Computed values

In the lab, C9H3Cl2NO2S (C2/c) at ambient pressure shows a volume of 13.11 Å³/atom (120 K, diffraction). Within r²SCAN+D3(BJ), C₉H₃Cl₂NO₂S in C2/c, monoclinic (under 1.5 GPa) is found to have a mean atomic volume of 12 Å³/atom.
Within MACE-MPA-0 (machine-learned potential), SnInAuTe₄ in I4̄, tetragonal is found to have a mean atomic volume of 35 Å³/atom.
Within PBEsol, PbSnZnS3 in I4mm is found to have a mean atomic volume of 23 Å³/atom.
Experiment gives unstrained Ba2LaRuO6 (P-1) a volume of 15.59 Å³/atom (diffraction). Within MACE-MPA-0+D3(BJ) (machine-learned potential), Ba2LaRuO6 in R-3 (+2% uniaxial strain along [0001]) is found to have a mean atomic volume of 16 Å³/atom.
Cd₆S₂SeTe₃ in P3m1, trigonal was studied in SevenNet-l3i5 (machine-learned potential), where its mean atomic volume equals 32 Å³/atom.
FeSb2O6 in P312 was studied in PBEsol, where its mean atomic volume equals 11 Å³/atom.
GaAg₂CoSc₄ in R3̄m, rhombohedral was studied in r²SCAN+rVV10, where its mean atomic volume equals 18 Å³/atom.
SnCu₆Sr₂ in C2/m, monoclinic was studied in r²SCAN, where its mean atomic volume equals 19 Å³/atom.